Computed values

We ran LDA (VWN) on the (111) surface of L12 FePd3 (t_film = 4.4 Å) and found that its density of states within about 0.2 eV of the Fermi level is 1.049 states/eV per atom, its spin polarisation near the Fermi level is -55.09 % and its largest spin moment on one atom is 3.255 μB.
We ran DFT-PBE on the (100) surface of Ga3PAs2 (space group Imm2) (5.9 Å film) and found that its ionization energy is 5.0 eV.
We ran DFT-PBE on the (11-20) surface of indium aluminum sulfide InAlS3 (space group R3c) (t_film = 6.4 Å) and found that its electron affinity is 4.9 eV.
When ordered PdSe0.25S1.75 (space group R3) is calculated with DFT-r2SCAN, the volume is 18 Å³/atom.
When ordered PbZr0.5Ti0.5O3 (space group Fm-3m) is calculated with DFT-PBEsol, the volume is 13 Å³/atom.
When a two-dimensional structure of BiSbSe2Te (space group R3m) (2 layers thick) is calculated with PBE+D3(BJ) (remark: doubtful), the electron affinity is 5.2 eV.
We ran DFT-PBE on the (11-20) surface of ordered In0.5Al0.5P0.5Sb0.5 (space group R3m) (t_film = 8.4 Å) and found that its ionization energy is 4.9 eV.
When a two-dimensional structure of Hf3S5Se (space group R3) (3 layers thick) is calculated with r2SCAN+D3(BJ), the mean distance to the nearest neighbour is 2.548 Å, the height between the outermost atoms is 14.99 Å and the mean spacing of the layers is 5.977 Å.
When intermetallic CuSn4AuBi4 (space group C2) is calculated with DFT-PBE, the calculated band gap is 0.0 eV.
When Sn2Pb3Se2Te3 (space group C2) is calculated with DFT-PBEsol, the lattice constant a is 7.659 Å, the lattice constant b is 22.11 Å, the lattice constant c is 4.406 Å, the density is 7.617 g/cm³, the mean distance to the nearest neighbour is 3.065 Å and the mean distance from Se to its 6 nearest neighbours is 3.068 Å.
In the lab, Hf3N4 (I-43d) shows a band gap of 1.8 eV (at an unstated temperature, by x-ray absorption and emission). When spinel Hf3N4 is calculated with WC, the calculated band gap is 0.8 eV.
We ran PET-OMAD-S (machine-learned potential) on As at the S position in a sheet of TiSSe (1 in every 12 substituted) and found that its substitution energy is 2.0 eV.